DFT results

At the r²SCAN level, rhombohedral ordered MgS₀.₂₅Te₀.₇₅ [R3m, #160] shows a Hill-averaged shear modulus G_H of 14.81 GPa, a Hill-averaged Young's modulus of 39.67 GPa, a stiffness matrix element C11 of 64.28 GPa, a stiffness matrix element C12 of 30.00 GPa and a stiffness matrix element C13 of 27.19 GPa.
According to GGA-PBEsol, cubic Mn₃Sn [Fm3̄m, #225] (remark: not the ground state) has a V/N of 13.7 Å3/atom. As measured, Mn3Sn (P63/mmc) has a volume of 15.77 Å³/atom (diffraction).
At the GGA-PBEsol level, rhombohedral Pb₂LaTaO₆ [R3̄, #148] shows a wavenumber of the lowest-lying optical phonon at the Brillouin zone centre (negative if imaginary) of 56.44 cm⁻¹, an average high-frequency dielectric constant of 6.173, an orientationally averaged refractive index in the long-wavelength limit of 2.485 and a linear birefringence (e-ray index minus o-ray index) of 0.059.
At the LAK level, tetragonal Sc₂ZnSb₄ [P4̄m2, #115] shows a calculated band gap E_g of 0.00 eV.